Zn6S5Te (P3m1), antimony substitutional on zinc (site 2 of 6), 1 in 18 by PBE → net spin moment of the cell 1 μB, largest spin moment on one atom 0.279 μB
PbNbO3 (Pm-3m) by r2SCAN → lattice constant a 4.057 Å
2H-NbSe2 (P63/mmc), freestanding sheet, 2 layers by LDA → work function 5.8 eV [observed: NbSe2 (P63/mmc): work function = 5.9 eV]
TiMoCo2Si2 (Pmn21), (100) face, 3.6 Å film by r2SCAN (remark: doubtful: it includes the strain energy of another functional's geometry) → surface energy 2.8 J/m2
In2Ga2AlAs5 (Cm) by PET-OMat-S (machine-learned potential) → elastic Debye temperature 284.4 K
ScAlN2 (P4/mmm), (110) face, 8.6 Å film by PBE → theoretical band gap 1.4 eV
CeFeCoP2 (I-4m2) by PBE → lattice constant a 3.721 Å, lattice constant c 10.85 Å, density 7.008 g/cm³, mean distance to the nearest neighbour 2.370 Å, shortest distance between two atoms 2.201 Å
GaAl (C2/m), neutral vacancy on the aluminum sublattice, 36-atom cell by PBEsol → mean outward shift of the defect site's first shell of neighbours -0.073 Å, largest shift of a host atom 0.163 Å